Calculated properties

## amorphous 1:3:6 indium-gallium-zinc oxide, Zn atom (bonded to 3 O; to 5 O without the defect; 2.23 Å from the defect) at an O vacancy (charge +2; the missing O was bonded to 1 Ga and 3 Zn; nearest metals Zn at 2.2 Å, Ga at 2.5 Å, Zn at 2.6 Å, Zn at 2.7 Å and Zn at 3.4 Å)
HSE06 on r²SCAN geometries results
remark: such values missed their lab check; a learned potential made the glass
C_Q(⁶⁷Zn): 48.3 MHz

## gas-phase reaction SiCl3OC(CH3)(CHC(CH3)(O)) → CH3C(O)CHCCH2 + SiCl3OH
PBE0-D3(BJ) results
remark: the same calculation in ωB97M-V missed its lab check on main-group barriers
enthalpy of activation at 298 K for a single step: 312.7 kJ/mol
activation entropy of an individual reaction step at 298 K and 1 bar: 36 J/(mol K)

## a-Ga₂O₃, O atom (bonded to 2 Ga at 1.78 Å), pristine, quenched model 2
r²SCAN with semicore states results
remark: such values missed their lab check; a learned potential made the glass
electric quadrupole coupling constant C_Q of the O-17 nucleus: 4.87 MHz

## SiH₃OC(CH₃)(CHC(CH₃)(O))/Ru(10-11)
rev-vdW-DF2 results
remark: a lower, chelated state may have been missed; some starts fell apart, so it may be short-lived
ΔE_ZPE upon adsorption: -0.03 eV
total net Bader charge summed over the adsorbate atoms: -0.08 e
work function change upon adsorption at one adsorbate per 0.93 nm²: -1.74 eV
wavenumber of the stiffest harmonic adsorbate mode: 3079 cm⁻¹

## orthorhombic perovskite O₃ScTb
HSE06 on r²SCAN+rVV10 geometries results
remark: 4f levels left out
computed E_g: 6.4 eV
lab value: O3ScTb (Pnma): optical gap 5.61 eV (extrapolated as a direct edge, at an unstated temperature, by spectroscopic ellipsometry, on a film)

## bare Co(0001) slab, surface Co atom (bonded to 9 Co, and to O of the adsorbate; 0.2 Å above the adsorbate-free surface's top heavy atom) beside intact adsorbed HCOOH, coverage 1.19 × 10¹⁴ cm⁻²
PBEsol ΔSCF on r²SCAN+rVV10 geometries results
remark: its calibration, in a metal, may not carry over; about the mean of a spin-split line
Co 2p3/2 XPS peak position on a Fermi-referenced binding-energy scale calibrated with one measured line: 778.22 eV

## amorphous 3:1:2 indium-gallium-zinc oxide, O atom (neighbours Zn at 1.92 Å (which has 4 O), Zn at 2.08 Å (4 O), In at 2.17 Å (6 O), In at 2.24 Å (5 O); 1.94 Å from the defect) at an O vacancy (charge +2; the missing O was bonded to 2 In and 1 Zn; nearest metals Zn at 2.0 Å, In at 2.3 Å, In at 2.6 Å, Ga at 3.2 Å and Zn at 3.3 Å)
LAK with a full core hole on r²SCAN geometries results
remark: such values missed their lab check; a learned potential made the glass
O K-edge XANES onset shift (same atom, with defect minus without): 0.49 eV
shift in the center of gravity of the O K-edge absorption relative to the same atom without the defect: -0.15 eV

## beta-Si3N4 [P63/m], Ca on Si's site, charge -2, no free-carrier scattering, 1e20 defects/cm³, 300 K, relaxation-time approximation
r²SCAN + T-matrix and Boltzmann transport results
remark: this method missed its lab check on dopants that give free carriers; the defect's scattering is probably a little low; this method makes the pure crystal's conductivity far too high
ν at 50% cumulative κ_L: 3.4 THz
phonon mean free path at 50% cumulative thermal conductivity: 91 nm

## AlBr₂(ads) on W(110)
rev-vdW-DF2 results
remark: a bond is so stretched that an adsorbate may be little more than its pieces; some starts fell apart, so it may be short-lived
shortest interfacial Al–W bond, adsorbate Al to surface W: 2.60 Å
shortest interfacial Br–W bond, adsorbate Br to surface W: 2.66 Å
length of the Al–Br bond in the adsorbed state: 2.27 Å

## wurtzite-phase Zn₀.₆₇Mg₀.₃₃O(0001) layer between two platinum (111) contacts held at the same potential, thickness 8 cation layers, zigzag-chain ordering of the minority cation, fcc-Pt strained to the film's in-plane lattice, single domain, abrupt interfaces, P pointing from the first layer to the last
r²SCAN+rVV10 results
remark: not checked against measurements
avg. cation Bader charge, cation plane no. 1: 1.41 e
avg. cation Bader charge, cation plane no. 2: 1.40 e
avg. cation Bader charge, cation plane no. 3: 1.41 e
avg. cation Bader charge, cation plane no. 4: 1.41 e
avg. cation Bader charge, cation plane no. 5: 1.41 e
avg. cation Bader charge, cation plane no. 6: 1.41 e

## gaseous SiH3NHSiH2
ωB97M-V//ωB97X-D3(BJ) results
remark: not checked against measurements
electron affinity (adiabatic): 1.45 eV

## H/Si(110) surface, H-covered everywhere but the reaction site, reaction GeH4(g) → GeH3* + H* (dissociative adsorption; GeH3 goes to the Si atom and H to the Ge atom) at two bonded surface atoms (bare Si and bare Ge), cell cross-section 1.25 nm² parallel to the surface
r²SCAN+rVV10 results
remark: not checked against measurements; one fragment hasn't reached its own site; other bonds change too
product energy referenced to the separated reactants: -0.78 eV